{"compound": "U2O2Te", "space_group": "I4/mmm, tetragonal", "method": "r2SCAN+rVV10", "mean atomic volume [Å³/atom]": 20}
{"compound": "Li2SnO3", "space_group": "C2/m, monoclinic", "method": "r2SCAN", "mean atomic volume [Å³/atom]": 10}
{"compound": "K2Ba2OTe2", "space_group": "I4/mmm, tetragonal", "method": "HSE06", "mean atomic volume [Å³/atom]": 36}
{"compound": "Ca3Bi6Te2Cl8", "space_group": "P-3m1", "system": "no spin", "method": "r2SCAN+rVV10", "mean atomic volume [Å³/atom]": 31}
{"compound": "CsNaMoO4", "space_group": "P3, trigonal", "method": "r2SCANh", "mean atomic volume [Å³/atom]": 19}
{"compound": "tetragonal spinel CoV2O4", "method": "r2SCAN+U+rVV10", "mean atomic volume [Å³/atom]": 11}
{"compound": "LaZnSn", "space_group": "P6_3/mmc, hexagonal", "method": "r2SCAN", "mean atomic volume [Å³/atom]": 26}
{"compound": "MnNbO4", "space_group": "P-1", "method": "r2SCAN", "mean atomic volume [Å³/atom]": 11}
{"compound": "Y5Sb3", "space_group": "P6_3/mcm, hexagonal", "method": "PBE", "mean atomic volume [Å³/atom]": 28}
{"compound": "cubic perovskite RbHgF3", "method": "r2SCAN+rVV10", "mean atomic volume [Å³/atom]": 18, "measured": "volume 17.86 Å³/atom (diffraction)"}
{"compound": "KAg2CaTe4", "space_group": "I4mm, tetragonal", "method": "r2SCAN", "mean atomic volume [Å³/atom]": 29}
{"compound": "RbYS2", "space_group": "P4/nmm, tetragonal", "method": "r2SCAN+rVV10", "mean atomic volume [Å³/atom]": 27, "measured": "RbYS2 (R-3m): volume 26.95 Å³/atom (302 K, diffraction)"}
{"compound": "RbAgPd2O4", "space_group": "I4/mmm, tetragonal", "method": "r2SCAN", "mean atomic volume [Å³/atom]": 15}
{"compound": "NiICl", "space_group": "I4/m, tetragonal", "method": "r2SCAN+rVV10", "mean atomic volume [Å³/atom]": 25}
{"compound": "NdCoGe", "space_group": "P4/nmm, tetragonal", "method": "r2SCAN", "mean atomic volume [Å³/atom]": 20, "measured": "volume 19.38 Å³/atom (diffraction)"}
{"compound": "MgZr2N", "space_group": "Cmcm, orthorhombic", "method": "r2SCAN+rVV10", "mean atomic volume [Å³/atom]": 17}